InAsSe$_3$ (space group No. 36)
functional: HSE06+D3
mean atomic volume: 23.3 Å3/atom

NbTe (space group No. 176)
functional: DFT (r2SCAN)
mean atomic volume: 30.7 Å3/atom

Cu$_3$Ni$_2$TaO$_6$ (space group No. 12)
functional: r2SCAN+U
mean atomic volume: 11.6 Å3/atom

Cd₂RuCl₆ (space group C2/m)
functional: DFT (r2SCAN)
mean atomic volume: 24.4 Å3/atom

Al$_2$GeSe (space group No. 166)
functional: DFT (r2SCAN)
mean atomic volume: 24.7 Å3/atom

Ni2O3 (space group R-3c)
functional: DFT (r2SCAN)
mean atomic volume: 8.9 Å3/atom

Zn$_3$BeSe$_4$ (space group No. 115)
functional: r2SCAN+rVV10
mean atomic volume: 21.0 Å3/atom

Mn$_3$Ir$_2$Sb$_3$ (space group No. 44)
functional: DFT (r2SCAN)
mean atomic volume: 20.4 Å3/atom

LaNi$_2$P$_2$ (space group No. 139)
functional: DFT (r2SCAN)
mean atomic volume: 16.0 Å3/atom
lab value: volume 15.47 Å³/atom (diffraction)

KSr$_2$YTe$_4$ (space group No. 65)
functional: r2SCAN+rVV10
mean atomic volume: 36.1 Å3/atom

AgB$_3$O$_5$ (space group No. 33)
functional: hybrid DFT (HSE06)
mean atomic volume: 10.3 Å3/atom

K$_2$SnCl$_3$F (space group No. 9)
functional: DFT (r2SCAN)
mean atomic volume: 27.5 Å3/atom

GeS2 (space group P42/nmc)
functional: r2SCAN+D4
mean atomic volume: 23.1 Å3/atom
lab value: GeS2 (I-42d): volume 22.88 Å³/atom (diffraction)

Sr$_4$Zn$_2$TaSbO$_{10}$F$_2$ (space group No. 8)
functional: DFT (r2SCAN)
mean atomic volume: 13.0 Å3/atom

Y2IrSi (space group Amm2)
functional: DFT (r2SCAN)
mean atomic volume: 22.0 Å3/atom

In$_2$TiNb$_{12}$O$_{33}$ (space group No. 65)
functional: DFT (r2SCAN)
mean atomic volume: 14.9 Å3/atom